Calculated properties

Task: estimate the GW (G0W0@r2SCAN) result for lead replacing copper (PbCu) in K2CuNbS4 (space group Fddd, #70) (site fraction 1/4) (remark: doubtful).
Answer: calculated widest gap near the Fermi level 1.519 eV

Task: estimate the mTASK result for tellurium replacing antimony (TeSb) (site 2 of 4) in ordered Ga0.4Al0.6As0.2Sb0.8 (space group P1, #1) (site fraction 1/12).
Answer: calculated widest gap near the Fermi level 1.195 eV and calculated gap between filled and empty levels 0.000 eV

Task: estimate the LDA result for indium(II) sulfide (space group Pnnm, #58).
Answer: calculated widest gap near the Fermi level 1.260 eV and calculated gap between filled and empty levels 1.260 eV
In the lab, it shows a band gap of 1.9 eV (single crystal, 300 K, optical measurements).

Task: estimate the r2SCAN+rVV10 result for beta-zinc diphosphide.
Answer: calculated widest gap near the Fermi level 0.941 eV and calculated gap between filled and empty levels 0.941 eV
As measured, it has a band gap of 1.6 eV (black modification (type 2), single crystal, 2 K, from D exciton series, E perpendicular to c).

Task: estimate the DD-r2SCANH result for bismuth replacing sulfur (BiS) (site 3 of 4) in RbNbS3 (space group Cm, #8) (site fraction 1/18) (remark: doubtful).
Answer: calculated widest gap near the Fermi level 1.314 eV

Q: What does RS-DDH give for Al6P2As3Sb (space group P3m1, #156)?
A: The calculated widest gap near the Fermi level is 1.165 eV and the calculated gap between filled and empty levels is 1.165 eV.

Q: What does r2SCAN give for In substituting for Mn in CsLaMnCl6 (space group P312) (1 in 6)?
A: The calculated widest gap near the Fermi level is 1.560 eV and the calculated gap between filled and empty levels is 0.608 eV.

Task: estimate the r2SCAN0 result for silicon replacing arsenic (SiAs) (site 1 of 2) in Al3PAs2 (space group P63mc, #186) (site fraction 1/16).
Answer: calculated widest gap near the Fermi level 2.019 eV and calculated gap between filled and empty levels 0.000 eV

Q: What does HLE16 give for Mg26MnSe27 (space group F-43m, #216)?
A: The calculated widest gap near the Fermi level is 3.418 eV and the calculated gap between filled and empty levels is 3.418 eV.

Task: estimate the r2SCAN result for In3Ga2AlAs6 (space group P1, #1).
Answer: calculated widest gap near the Fermi level 0.609 eV and calculated gap between filled and empty levels 0.609 eV

Task: estimate the RS-DDH+SOC result for neutral antisite zinc on the mercury sublattice (ZnHg) in ordered Hg0.25Zn0.75S0.75Se0.25 (space group R3m, #160) (periodic cell with 32 atoms).
Answer: calculated widest gap near the Fermi level 1.980 eV and calculated gap between filled and empty levels 1.980 eV

Q: What does TASK give for La5LuO9 (space group P3m1, #156)?
A: The calculated widest gap near the Fermi level is 5.082 eV and the calculated gap between filled and empty levels is 5.082 eV.

Task: estimate the rev-vdW-DF2 result for the neutral selenium self-interstitial (Se_{i}) in Ca2Al2Se5 (space group P-3m1, #164) (periodic cell with 36 atoms).
Answer: calculated widest gap near the Fermi level 0.789 eV and calculated gap between filled and empty levels 0.789 eV

Task: estimate the DD-r2SCANH result for Na2TlNbO4 (space group I-42m, #121).
Answer: calculated widest gap near the Fermi level 5.573 eV and calculated gap between filled and empty levels 5.573 eV

Q: What does HSE06 give for a neutral N vacancy (site 3 of 6) in Sc2GaAl3N6 (space group P3m1) (48-atom cell)?
A: The calculated widest gap near the Fermi level is 1.434 eV and the calculated gap between filled and empty levels is 0.000 eV.

Q: What does HISS give for HMnOCl (space group Cmc21, #36)?
A: The calculated widest gap near the Fermi level is 5.411 eV, the calculated gap between filled and empty levels is 5.411 eV and the largest spin moment on one atom is 4.456 μB.

Task: estimate the HSE06 result for a neutral oxygen-site vacancy (VO) (site 2 of 2) in Mg5NiO6 (space group C2/m, #12) (periodic cell with 36 atoms) (remark: doubtful).
Answer: calculated widest gap near the Fermi level 2.048 eV

Task: estimate the r2SCAN result for hydrogen replacing oxygen (HO) (6-fold site) in BaMgO2 (space group P4/nmm, #129) (site fraction 1/16).
Answer: calculated widest gap near the Fermi level 3.100 eV and calculated gap between filled and empty levels 0.000 eV

Q: What does r2SCAN give for Al5Sb3Te3 (space group Pm)?
A: The calculated widest gap near the Fermi level is 1.169 eV and the calculated gap between filled and empty levels is 1.169 eV.

Task: estimate the HSE06@PBE result for a neutral tellurium-site vacancy (VTe) (site 1 of 5) in Ga7Te10 (space group R32, #155) (periodic cell with 34 atoms).
Answer: calculated widest gap near the Fermi level 0.935 eV and calculated gap between filled and empty levels 0.935 eV

Q: What does HSE06 give for neutral antisite phosphorus on the antimony sublattice (PSb) in B4PAs2Sb (space group Cm, #8) (periodic cell with 48 atoms)?
A: The calculated widest gap near the Fermi level is 1.509 eV and the calculated gap between filled and empty levels is 1.509 eV.

Q: What does r2SCAN+rVV10 give for iron(II) diphosphate (space group P21/c, #14)?
A: The calculated widest gap near the Fermi level is 1.274 eV and the calculated gap between filled and empty levels is 1.046 eV.

Task: estimate the HSE06 result for sodium replacing calcium (NaCa) in ordered Ba0.5Ca0.5S (space group P63/mmc, #194) (site fraction 1/8) (remark: doubtful: the k-mesh, or the interpolation on it, may be too coarse).
Answer: calculated widest gap near the Fermi level 2.970 eV

Q: What does HSE06 give for NaBiZr2O6 (space group C2/m, #12)?
A: The calculated widest gap near the Fermi level is 4.298 eV and the calculated gap between filled and empty levels is 4.298 eV.

Task: estimate the PBEsol0 result for neutral antisite gallium on the indium sublattice (GaIn) (next to 4 As) in In2Ga5As6Sb (space group R3m, #160) (periodic cell with 42 atoms).
Answer: calculated widest gap near the Fermi level 0.765 eV and calculated gap between filled and empty levels 0.765 eV

Q: What does HSE06 give for antimony replacing sulfur (SbS) (site 1 of 2) in a sheet of Zr3S5Te (site fraction 1/20)?
A: The calculated widest gap near the Fermi level is 0.818 eV and the calculated gap between filled and empty levels is 0.000 eV.

Task: estimate the HSE06 result for a neutral Se vacancy (site 1 of 2) in Pb6S2Se3Te (space group P-3m1) (48-atom cell).
Answer: calculated widest gap near the Fermi level 0.606 eV and calculated gap between filled and empty levels 0.606 eV

Q: What does GW (G0W0@HSE06) give for CaZnTeO5 (space group C2/c)?
A: The calculated widest gap near the Fermi level is 4.910 eV and the calculated gap between filled and empty levels is 4.910 eV.

Task: estimate the HSE06 result for platinum replacing tellurium (PtTe) (4-fold site) in digallium pentatelluride (space group I4/m, #87) (site fraction 1/20).
Answer: calculated widest gap near the Fermi level 1.699 eV and calculated gap between filled and empty levels 1.699 eV
In experiments on Ga2Te5 (I4/m), the smallest direct gap is 1.36 eV (film, optical absorption corrected for scattering).

Task: estimate the HSE06 result for a neutral lithium interstitial (Li_{i}) in Zr3Ge3N8 (space group Imm2, #44) (periodic cell with 28 atoms).
Answer: calculated widest gap near the Fermi level 1.791 eV and calculated gap between filled and empty levels 0.000 eV

Q: What does HSE06 give for lanthanum replacing strontium (LaSr) in Sr2FeAuO6 (space group R-3, #148) (site fraction 1/6) (remark: not the ground state)?
A: The calculated widest gap near the Fermi level is 0.851 eV, the calculated gap between filled and empty levels is 0.000 eV, the net spin moment of the cell is 14 μB and the largest spin moment on one atom is 4.036 μB.

Task: estimate the r2SCAN+rVV10 result for strontium replacing potassium (SrK) in ordered K0.5Na0.5NbO3 (space group Pm, #6) (site fraction 1/4).
Answer: calculated widest gap near the Fermi level 2.167 eV and calculated gap between filled and empty levels 0.000 eV